First-principles data

crystal, symmetry, system, theory, remark, result, observed
Ta₂MoGa, "P4/mmm, tetragonal", -, HSE06, -, computed bandgap 0.00 eV, -
fergusonite lanthanum niobate, -, "substitutional ruthenium impurity at the niobium site (RuNb), 25% Ru", MN15-L, -, total magnetic moment per cell 1 Bohr magnetons; highest spin moment of any atom 0.741 Bohr magnetons, -
SnTiNb₂S₈, "C2, monoclinic", -, r2SCAN+SOC, -, density of states within about 0.4 eV of the Fermi energy 0.435 states/eV per atom, -
CaTaIr, "P4/nmm, tetragonal", "(100) slab, 6.7 Å film", PBEsol, -, density of states within about 0.2 eV of the Fermi energy 1.288 states/eV per atom, -
Pd₅AuIn₆, "P2/m, monoclinic", "neutral palladium vacancy (VPd) (site 2 of 3), 24-atom cell, from the pure elements", r²SCAN, -, E_f 0.90 eV, -
LaAu₂Zn₂, "I4/mmm, tetragonal", "substitutional magnesium impurity at the zinc site (MgZn), 1 in 10", r²SCAN, -, substitution energy E_sub -0.25 eV, -
MoPt₂Si₃, "Pmc2₁, orthorhombic", -, r²SCAN, -, unit-cell edge length a 3.491 Å; lattice constant b 9.200 Å; unit-cell edge length c 5.498 Å, "a = 3.484, b = 9.151, c = 5.482 Å (293 K, diffraction, on the paper's own axes)"
Ag₄Cu, "I4/m, tetragonal", "(100) slab, 9.5 Å film", HSE12, doubtful, vacuum work function 3.91 eV, -